Computed values

compound; symmetry; system; theory; remark; result; experimental value
RbKBrI; P4/mmm, tetragonal; (110) face, t_film = 14.1 Å; PET-OMat-S (machine-learned potential); -; surface energy γ 0.08 J m-2; -
BP; I-4m2; neutral P-on-B antisite, under +1.5% of biaxial strain in the (001) plane, 32-atom cell; LAK; -; "calculated width of the largest electronic gap close to E_F 0.930 eV; calculated energy gap between occupied and unoccupied states 0.000 eV"; undoped BP (sphalerite): band gap = 2.1 eV (298 K, approximate)
HgMg2SeTe2; Imm2, orthorhombic; (100) face, t_film = 4.5 Å; GGA-PBEsol; -; valence band maximum below the vacuum level 5.58 eV; -
Au5Ag; -; (110) thin film, approximately 8 Å thick, {210} in cubic notation, with platinum replacing the outermost gold; rev-vdW-DF2; doubtful; density of electronic states g(E) within roughly 0.2 eV on either side of the Fermi level 0.382 states/eV per atom; -
Ni3Te2; P21/m, monoclinic; (010) face, t_film = 11.5 Å; GGA-PBE; -; density of electronic states g(E) within roughly 0.2 eV on either side of the Fermi level 0.931 states/eV per atom; -
SnGe2Si5; Amm2, orthorhombic; -; r²SCAN; -; "polycrystalline transverse sound velocity 3.902 km/s; Debye temperature from elastic constants 455.8 K"; -
polar orthorhombic HfO2; Pca21, orthorhombic; -; GGA-PBEsol; -; cell volume per atom 10.9 Å^3/atom; HfO2 (P21/c): volume = 11.53 Å³/atom (diffraction)
γ-Ni; -; (111) face, t_film = 10.0 Å; GGA-PBEsol; -; work function φ 5.23 eV; work function = 5.22 eV (fcc, single crystal, (111) face, thermionic emission)
Zr3Ta2C5; C2/m, monoclinic; V_C[0] (site 2 of 3), relative to the pure elements, supercell of 30 atoms; PET-OMat-S (machine-learned potential); -; formation energy 0.82 eV; -
Ge3Sn; P21/m, monoclinic; (010) face, 8.2 Å slab, dangling bonds saturated with H; vdW-DF2; -; calculated E_g 0.90 eV; -
Na3Li5O4; P-43m, cubic; -; PBE0@PBE; -; calculated E_g 5.73 eV; -
Ge5Si9; R3m, rhombohedral; -; AM05; -; "calculated width of the largest electronic gap close to E_F 0.405 eV; calculated energy gap between occupied and unoccupied states 0.405 eV"; -
YNiAl; P-62m, hexagonal; Ni_Al[0], 27-atom simulation cell; LDA; -; density of electronic states g(E) within roughly 0.4 eV on either side of the Fermi level 0.733 states/eV per atom; -
Na3Sn; -; (100) thin film, ~10 Å thick; r²SCAN+D3(BJ)+SOC; -; density of electronic states g(E) within roughly 0.2 eV on either side of the Fermi level 0.537 states/eV per atom; -
rock-salt SnSe; -; (001) face, t_film = 11.9 Å; HSE06; -; calculated minimum direct band gap 0.676 eV; bulk SnSe (orthorhombic layered Pmcn, Pnma): smallest direct gap = 1.05 eV (300 K, polarised white-light reflection/transmission)
zinc-blende CdS; -; (110) face, t_film = 10.3 Å; WC; -; electron affinity (EA) 4.44 eV; CdS (P63mc): electron affinity = 4.66 eV (photoemission ionisation energy minus band gap)